First-principles data

| compound | space group | case | method | remark | bulk modulus B_0 [GPa] | measured |
|---|---|---|---|---|---|---|
| Cu (copper) | Fm-3m, No. 225 | - | GFN1-xTB (tight binding) | - | 72 | bulk modulus 140 GPa (fcc) |
| LiMg2Ag | Fm-3m, No. 225 | - | vdW-DF-C09 | - | 49 | - |
| Co6Cd2CN | P4/mmm, No. 123 | - | SevenNet-0 (machine-learned potential) | - | 170 | - |
| CoNi3SiV3 | Pm, No. 6 | - | MACE-MPA-0 (machine-learned potential) | - | 187 | - |
| Cs2SnBr6 | Fm-3m | on the lattice of Cs2SnI6 | DFT-PBE | - | 3 | - |
| Hg2Sn2SeTe3 | P4/mmm | - | MACE-MPA-0 (machine-learned potential) | - | 39 | - |
| BN | Fm-3m | - | r²SCAN+rVV10 | - | 400 | BN (zincblende, F-43m): bulk modulus 382 GPa (angle-dispersive XRD) |
| CoAl | Pm-3m | on the lattice of RuAl | DFT (LDA) | - | 93 | unstrained CoAl (Pm-3m): bulk modulus 162 GPa |
| Be2Zn3SeTe4 | Imm2, No. 44 | - | PET-MAD-S 1.6 (machine-learned potential) | - | 53 | - |
| MnFe2 | C2/m, No. 12 | - | MEAM (force field) | doubtful | 160 | - |
| Ga2AlAs3 | P3m1, No. 156 | - | DFT-PBE | - | 63 | - |
| TaW2Mo | C2/c, No. 15 | - | PET-OMat-S (machine-learned potential) | - | 259 | - |
| Cs2SnCdBr3Cl3 | Pmmm, No. 47 | - | MACE-MPA-0 (machine-learned potential) | - | 22 | - |
| GaB4P5 | Cm | - | PET-OMAD-S (machine-learned potential) | - | 141 | - |
| PtCo2NiSi8 | C2/m, No. 12 | - | GFN1-xTB (tight binding) | - | 131 | - |
| cryolite-type Na3YF6 | P21/c | - | PET-MAD-S 1.6 (machine-learned potential) | - | 40 | - |